According to GFN1-xTB (tight binding), rhombohedral ordered Sn0.3Ge0.6Si0.1 (#160) (-1% biaxial strain parallel to (0001)) has a volume of 26.1 Å³ per atom.
According to DFT (PBE), rhombohedral BiSn5 (#166) has a volume of 31.8 Å³ per atom.
According to DFT (PBEsol), orthorhombic ordered Sc0.75Al0.25N (#65) (+1.6% biaxial strain parallel to (001)) has a volume of 10.8 Å³ per atom.
At the DFT (r2SCAN) level, zinc blende Si0.5Ge0.5 (4 GPa) shows a volume of 20.4 Å³ per atom.
According to DFT (PBEsol), tetragonal PtCo2Ir (#119) has a volume of 12.5 Å³ per atom.
According to BLYP, rhombohedral Nb3CP2 (#155) has a volume of 15.5 Å³ per atom.
At the DFT (r2SCAN) level, fcc Ni shows a volume of 10.5 Å³ per atom. When Ni (Fm-3m) is measured, the volume is 10.94 Å³/atom (diffraction).
At the MACE-MPA-0 (machine-learned potential) level, Pb6ZnSe7 (R-3m) shows a volume of 28.4 Å³ per atom.
At the DFT (r2SCAN) level, PbH2 (P41212) shows a volume of 17.3 Å³ per atom.
At the rev-vdW-DF2 level, cotunnite-type SnCl2 (+4.5% biaxial strain parallel to (100)) shows a volume of 27.2 Å³ per atom. In the lab, unstrained SnCl2 (Pnma) shows a volume of 26.49 Å³/atom (diffraction).
At the DFT (LDA) level, w-BN (P63mc) (+1.5% uniaxial strain along [0001]) shows a volume of 5.8 Å³ per atom. In experiments on unstrained BN (F-43m), the volume is 5.91 Å³/atom (diffraction).
At the DFT (PBEsol) level, rhombohedral Ni2PtCo2 (#160) (+1.2% biaxial strain parallel to (0001)) shows a volume of 11.8 Å³ per atom.
At the DFT (PBEsol) level, beta-MnO2 (P42/mnm) (+2% uniaxial strain along [001]) shows a volume of 9.1 Å³ per atom. Experimentally, unstrained MnO2 (P42/mnm) has a volume of 9.26 Å³/atom (diffraction).
According to DFT (PBEsol), trigonal Sn2Pb2RbCsO7 (#143) (+3% [1-100] uniaxial strain) (remark: doubtful: the cells may differ in a second way, such as a distortion that only some of them made, so their differences needn't come from the stated change) has a volume of 22.1 Å³ per atom.
At the DFT (PBE) level, Sr2AgCrO4 (P4/mmm) (remark: not the ground state) shows a volume of 14.9 Å³ per atom.
At the DFT (PBEsol) level, orthorhombic ordered Ta1.5Nb1.5Ga (#25) shows a volume of 16.8 Å³ per atom.
According to PET-MAD-S 1.6 (machine-learned potential), rhombohedral Al2Li3 (#166) has a volume of 16.4 Å³ per atom.
According to MEAM (force field), tetragonal Cu3Ni2 (#139) has a volume of 11.4 Å³ per atom.
At the DFT (PBE) level, LuYAl2O6 (R32) shows a volume of 10.3 Å³ per atom.
At the revPBE level, orthorhombic W2Ti (#65) (+1.5% biaxial strain parallel to (001)) shows a volume of 16.5 Å³ per atom.
At the PET-OMat-S+D3(BJ) (machine-learned potential) level, tetragonal Ag4Na4SeSTe2 (#107) (+1.2% biaxial strain parallel to (001)) shows a volume of 22.5 Å³ per atom.
According to DFT (LDA), monoclinic WHfO4 (#14) (-0.5% [010] uniaxial strain) has a volume of 11.6 Å³ per atom.
According to rigid-ion Morse (force field), rutile GeO2 (+2% biaxial strain parallel to (100)) has a volume of 9.6 Å³ per atom. Experimentally, unstrained GeO2 (P42/mnm) has a volume of 9.21 Å³/atom (diffraction).
According to PET-OMAD-S (machine-learned potential), orthorhombic NbTiSiGe (#25) has a volume of 15.6 Å³ per atom.
According to DFT (PBEsol), tetragonal Os4TlCsO12 (#119) has a volume of 14.3 Å³ per atom.
At the DFT (PBEsol) level, monoclinic Ge2BiSbTe5 (#8) (+0.8% biaxial strain parallel to (001)) shows a volume of 30.8 Å³ per atom.
According to DFT (LDA), tetragonal ordered Cd0.5Zn0.5Te (#115) has a volume of 30.6 Å³ per atom.
According to DFT (LDA), GeY2Sb2Te7 (P3m1) (-1.5% biaxial strain in the (0001) plane) has a volume of 29.9 Å³ per atom.
At the CHGNet 0.3.0 (machine-learned potential) level, V2RuFe (P4/mmm) (-0.8% biaxial strain in the (100) plane) shows a volume of 12.7 Å³ per atom.
According to DFT (PBEsol), trigonal In5Cu6Ag (#156) (2 GPa) has a volume of 16.8 Å³ per atom.
According to DFT (PBE), trigonal ordered Sn0.25Si0.25Ge0.5 (#156) (-2% biaxial strain parallel to (0001)) has a volume of 25.0 Å³ per atom.
At the DFT (PBEsol) level, GeSi4 (R3m) (-1.5% uniaxial strain along [11-20]) shows a volume of 20.3 Å³ per atom.